DFT results

monoclinic BaYZn4 in C2/m by SG4 → volume 22.9 Å³/atom
tetragonal Ag2CuAsTe4 in I-4, (110)-plane biaxial strain: -1% by r2SCAN → volume 29.4 Å³/atom
trigonal Sn3GeS2Se6 in P3m1, uniaxially strained by -2.4% along [1-100] by r2SCAN+D3(BJ) → volume 24.4 Å³/atom
rhombohedral Pb3CdSe2Te2 in R3m by PET-MAD-S 1.6 (machine-learned potential) → volume 39.5 Å³/atom
rhombohedral InAlSe2 in R3m by PBEsol → volume 22.6 Å³/atom
hexagonal Ni3In2Bi in P6/mmm by PBEsol → volume 17.3 Å³/atom
cubic Sr2ScNbO6 in Fm-3m by MACE-MPA-0+D3(BJ) (machine-learned potential) → volume 13.5 Å³/atom
Lu3InS6 in R3 by r2SCAN → volume 23.4 Å³/atom
cubic LiAg3TiS4 in P-43m by PBEsol → volume 22.0 Å³/atom
orthorhombic HfTi2IrAu2Al3 in Amm2 by r2SCAN+SOC → volume 16.8 Å³/atom
orthorhombic Li2NiO2 by r2SCAN+rVV10 → volume 9.1 Å³/atom; vs observed: volume 9.39 Å³/atom (diffraction)
trigonal copper(II) oxide in P3_221 by PBEsol+D3(BJ) → volume 9.0 Å³/atom; vs observed: CuO (C2/c): volume 10.13 Å³/atom (diffraction)
cubic ZrSeTe in F-43m by PET-OMAD-S (machine-learned potential) → volume 27.5 Å³/atom
trigonal Ca2SeF2 in P-3m1 by PBEsol → volume 18.0 Å³/atom
monoclinic Ag4In in C2/m by PBEsol → volume 17.5 Å³/atom
tetragonal CaMnRhP2 in I-4m2, uniaxially strained by +1% along [100] by LDA → volume 14.7 Å³/atom
monoclinic Be2Ge2P3Bi in C2 by r2SCAN → volume 19.7 Å³/atom
rhombohedral Mo2Cr3Fe in R-3m, uniaxially strained by -1.5% along [11-20] by OFR2 → volume 12.3 Å³/atom
hexagonal Hf2GeN in P6_3/mmc, (0001)-plane biaxial strain: -1.2% by rev-vdW-DF2 → volume 15.1 Å³/atom
monoclinic Y3HfZr2P6 in C2/m by BEEF-vdW → volume 20.2 Å³/atom
orthorhombic IrPt3 in Pmmm by HSE06 → volume 14.8 Å³/atom
triclinic gallium(III) chloride in P-1, at 3 GPa by HSE06+D3 → volume 23.4 Å³/atom; vs observed: GaCl3 (C2/m) at ambient pressure: volume 29.31 Å³/atom (diffraction)
tetragonal Al2S2Te in I4_1md by PBEsol → volume 24.9 Å³/atom
Sr4GeTeI2 in P2/m, +1.5% uniaxial strain along [100] by r2SCAN → volume 39.2 Å³/atom